## hexagonal Al1 B1 N4 Sc2 in P-6m2, #187
r²SCAN results
volume per atom: 11 Å3/atom

## Ir3Si2 in P-3m1, -1% biaxial strain in the (0001) plane
vdW-DF3-opt1 results
volume per atom: 14 Å3/atom

## trigonal Pb2 S1 Sn4 Te5 in P3m1, #156, -3% uniaxial strain along [11-20]
MACE-MPA-0 (machine-learned potential) results
volume per atom: 32 Å3/atom

## InSb in Cmcm, +1% biaxial strain in the (010) plane
r²SCAN results
volume per atom: 29 Å3/atom
experiment: unstrained InSb (F-43m): volume 33.98 Å³/atom (diffraction)

## orthorhombic calcium chloride in Pnma, #62
r2SCAN+rVV10+SOC results
remark: doubtful: it relaxed to a cell whose proportions differ from the given one's by over 8%
volume per atom: 28 Å3/atom
experiment: CaCl2 (Pnnm): volume 28.09 Å³/atom (diffraction)

## hexagonal O3 Pd1 Sr1 in P6_3/mmc, #194
SevenNet-0 (machine-learned potential) results
volume per atom: 14 Å3/atom

## trigonal C1 Si5 Sn2 in P3m1, #156
MACE-MPA-0 (machine-learned potential) results
volume per atom: 21 Å3/atom

## trigonal As2 Ba1 Zn2 in P-3m1, #164
BEEF-vdW results
volume per atom: 25 Å3/atom
experiment: As2 Ba1 Zn2 (Pnma): volume 23.19 Å³/atom (diffraction)

## triclinic As2 S2 Sb4 Se1 in P-1, #2, P-1 order
PBEsol results
volume per atom: 25 Å3/atom

## Ba6Sr5CaMg4 in C2/m, +2% biaxial strain in the (010) plane
MACE-MPA-0 (machine-learned potential) results
volume per atom: 49 Å3/atom

## Ta2MoAl8Ni in P3m1
PBEsol results
volume per atom: 15 Å3/atom

## trigonal As2 Cu2 Lu1 in P-3m1, #164
r²SCAN results
volume per atom: 18 Å3/atom